Calculated properties

MoRu2Al (space group Fm-3m) was studied in BLYP, where its volume per atom equals 14.9 A^3/atom.
TaSi3CGe3 (space group Pmm2) was studied in AM05 (remark: doubtful: it includes the strain energy of another functional's geometry), where its enthalpy of formation equals 0.23 eV atom⁻¹.
Within rev-vdW-DF2, AlBN2 (space group R32) is found to have an enthalpy of formation of -1.02 eV atom⁻¹.
Hf2Au (space group I4/mmm) was studied in DFT-PBEsol, where its volume per atom equals 19.7 A^3/atom. In experiments on Hf2Au (I4/mmm), the volume is 20.19 Å³/atom (diffraction).
SrPbTi2O6 (space group P4/mmm) ((001) in-plane biaxial strain of -0.75%) was studied in DFT-r2SCAN, where its calculated minimum direct band gap equals 2.453 eV.
In3Al2As4Sb (space group R3m) was studied in rSCAN (remark: doubtful: it includes the strain energy of another functional's geometry), where its enthalpy of formation equals -0.38 eV atom⁻¹.
Within DFT-r2SCAN, GeSi2O6 (space group C2) ((001) in-plane biaxial strain of -1%) is found to have a m_e* of 0.52 m_e.
Hf2Y (space group R-3m) was studied in DFT-PBEsol, where its enthalpy of formation equals 0.12 eV atom⁻¹.
Within SCAN, MnSi (space group P63/mmc) (remark: doubtful: it includes the strain energy of another functional's geometry) is found to have a total-energy difference E − E_P213 of 587.6 meV/atom.
In3GaP4 (space group Pmm2) was studied in DFT-HSE06, where its calculated minimum direct band gap equals 1.698 eV. When In0.75Ga0.25P (P63mc) is measured, the band gap is 1.6 eV (nanostructure, 10 K, photoluminescence assigned to band-to-band emission).
SnGeO4 (space group Cmmm) (+3% equibiaxial strain in (010), other strain components zero) was studied in CHGNet 0.3.0 (machine-learned potential) (remark: without LO-TO splitting), where its highest phonon wavenumber at q = 0 (without LO–TO splitting) equals 673 cm^-1.
ZrSiO4 (space group P21) (same cell size and shape as ZrTiO4) was studied in DFT-PBEsol (remark: doubtful), where its harmonic average of the effective mass of holes over crystal directions equals 1.953 m_e.
Within DFT (LDA), B2 AuCd (space group Pm-3m) ((110) in-plane biaxial strain of +1%) is found to have a volume per atom of 17.9 A^3/atom. Measurements on unstrained AuCd (Pm-3m) find a volume of 18.30 Å³/atom (diffraction).
IrRhAl2 (space group P4/mmm) was studied in PET-OMat-S (machine-learned potential), where its volume per atom equals 13.6 A^3/atom.
SiO2 (space group Ama2) ((100) in-plane biaxial strain of -2%) was studied in DFT-PBEsol, where its calculated E_gap equals 5.73 eV. In the lab, unstrained SiO2 (quartz, P3121) shows a band gap of 9.0 eV (approximate).
Within DFT-PBE, Sc2GaN3 (space group P-3m1) is found to have a calculated minimum direct band gap of 1.999 eV.
IrAgGa6 (space group P-6m2) (4 GPa) was studied in PET-OMAD-S (machine-learned potential), where its volume per atom equals 16.3 A^3/atom.
Within GLLB-SC, In2GaP3 (space group P3m1) is found to have a calculated E_gap of 1.32 eV.
Within DFT-PBEsol, Co2CuAl2 (space group R-3m) (-3.6% equibiaxial strain in (0001), other strain components zero) is found to have a DOS within ~0.2 eV of E_F of 1.101 states/eV per atom, a DOS spin polarization near E_F of -46.42 % and a largest atomic spin magnetic moment of 0.844 Bohr magnetons.
Ba2AlNbO6 (space group Fm-3m) was studied in PBE+D3(BJ), where its enthalpy of formation equals -3.03 eV atom⁻¹.
Mg2Zn3O5 (space group Imm2) ((001) in-plane biaxial strain of -0.5%) was studied in DFT-r2SCAN, where its volume per atom equals 11.8 A^3/atom.
Within DFT-r2SCAN, 3C-SiC (space group F-43m) is found to have a calculated minimum direct band gap of 5.061 eV. Experiment gives it a smallest direct gap of 6.0 eV (cubic, 300 K).
Within SevenNet-l3i5 (machine-learned potential), Si3GeO8 (space group Immm) is found to have an enthalpy of formation of -2.35 eV atom⁻¹.
Within DFT (LDA), β-Fe2PO5 (space group I41/amd) (at 2.5 GPa) is found to have a calculated E_gap of 0.00 eV.